* Cs₂BiGaBr₆ [Fm3̄m]: r²SCAN formation energy -1.32 eV per atom
* CdBrF [Pnma]: HSEsol theoretical E_gap 3.72 eV
* NaZnN [F-43m]: PBEsol crystallographic density D_x 4.66 g/cm^3, Fermi-level density of states 0.00 per eV per atom
* Be₂PdS₃ [P4̄m2]: HSEsol formation energy -1.00 eV per atom
* Ba₂Pd [Pnma]: r²SCAN crystallographic density D_x 4.87 g/cm^3, crystal binding energy relative to isolated atoms 3.15 eV per atom, Fermi-level density of states 0.57 per eV per atom
* ZrW₄C₅ [P6₃/mmc]: PBE crystallographic density D_x 13.50 g/cm^3, E_hull (compound itself excluded from the hull) 50 meV atom⁻¹, crystal binding energy relative to isolated atoms 8.15 eV per atom, Fermi-level density of states 0.12 per eV per atom
* Na₂HgMoF₄ [I4/m], transition: Néel: r²SCAN+U linear response mean-field T_N from linear-response exchange constants 357 K, Weiss constant θ from linear-response J_ij -345 K, magnon bandwidth from linear-response theory 52 meV, magnon velocity from linear response 48.9 km/s
* double perovskite Ba₂ScNbO₆ [Fm3̄m]: derived from the RPA on formation and cohesion (on PBEsol's orbitals) RPA formation energy per O atom -5.61 eV
* TiCo₃Si₂ [P6/mmm]: PBE formation energy -0.52 eV per atom
* Tl₃Fe₄F₁₃ [I4/mmm]: r²SCAN (remark: the magnetic order is undecided) maximum local magnetic moment 3.67 μ_B, magnetization 0.00 T, magnitude of the spin polarization at the Fermi level 0.0 %, magnetic energy difference ΔE = E_other − E_FM (lowest-energy other order) -2 meV per magnetic atom
* BaBi₂O₂F₄ [I4/mmm]: HSEsol theoretical E_gap 3.96 eV
* LiMnVO₅ [P1̄]: PBEsol formation energy -2.11 eV per atom
* (H₂S₂)(Br₂) [P1̄]: r²SCAN+D4 crystallographic density D_x 3.01 g/cm^3
* Ba(NH₂)₂ [I4mm]: derived from G0W0 with the Bethe-Salpeter equation (from r²SCAN) theoretical absolute deviation of the optical gap from 3.9 eV 0.10 eV
* TcCl2F2 [I-42m]: r²SCAN theoretical E_gap 1.65 eV
* CaNiO₃ [P6₃mc]: r²SCAN formation energy -1.87 eV per atom
* Mg3As2Cl12 [Cm]: r²SCAN+rVV10 crystallographic density D_x 2.34 g/cm^3, E_hull (compound itself excluded from the hull) 32 meV atom⁻¹, crystal binding energy relative to isolated atoms 3.18 eV per atom
* La₃MgC [Pm3̄m]: r²SCAN+rVV10 formation energy -0.12 eV per atom
* CsAcBr₄ [P4/nbm]: PBE atomic volume 39.7 Å^3/atom
* EuAsO₄ [I4₁/amd]: r²SCAN+rVV10 theoretical E_gap 0.48 eV
* Gd3O3N [Cmcm]: r²SCAN maximum local magnetic moment 6.86 μ_B, magnetization 0.79 T, magnetic energy difference ΔE = E_other − E_FM (lowest-energy other order) -4 meV per magnetic atom
* Rb2MgH4 [Pnma]: r²SCAN net spin moment 0.00 Bohr magnetons per atom
* Rb₂RhInH₆ [Fm3̄m]: r²SCANh atomic volume 14.7 Å^3/atom
* Na₃VO₄ [R3m]: r²SCAN+rVV10 atomic volume 12.3 Å^3/atom
* Cs₂KScCl₆ [Fm3̄m]: LDA formation energy -2.31 eV per atom
* double perovskite Ca₂FeMoO₆: r²SCAN+U formation energy -2.55 eV per atom
* NbWO₃Br₅ [P1]: vdW-DF3-opt2 theoretical minimum vertical gap of the isolated monolayer minus its band gap 0.00 eV, IP of the freestanding monolayer 6.78 eV, vacuum potential step across an isolated monolayer 0.02 eV, theoretical bandgap difference ΔE_g (isolated layer minus bulk crystal) -0.03 eV, areal magnetization of an isolated monolayer 0 μB per nm²
* Ca2RhH5 [I4mm]: r²SCAN formation energy -0.68 eV per atom
* PdF₂ [I4₁/amd]: r²SCAN maximum local magnetic moment 1.32 μ_B, magnetization 0.00 T, magnetic energy difference ΔE = E_other − E_FM (lowest-energy other order) -161 meV per magnetic atom
* Na2Te [Fm-3m]: r²SCAN net spin moment 0.00 Bohr magnetons per atom
* wolframite-type MnWO₄: r²SCAN+U maximum local magnetic moment 4.18 μ_B, magnetization 0.00 T, magnetic energy difference ΔE = E_other − E_FM (lowest-energy other order) -6 meV per magnetic atom; vs expt.: ordered moment = 4.5 μB (wolframite, monoclinic P2/c, for Mn, 9 K, neutron diffraction)
* Zn₃In₂S₆ [P3m1]: PBE atomic volume 22.2 Å^3/atom; vs expt.: volume = 22.29 Å³/atom (diffraction)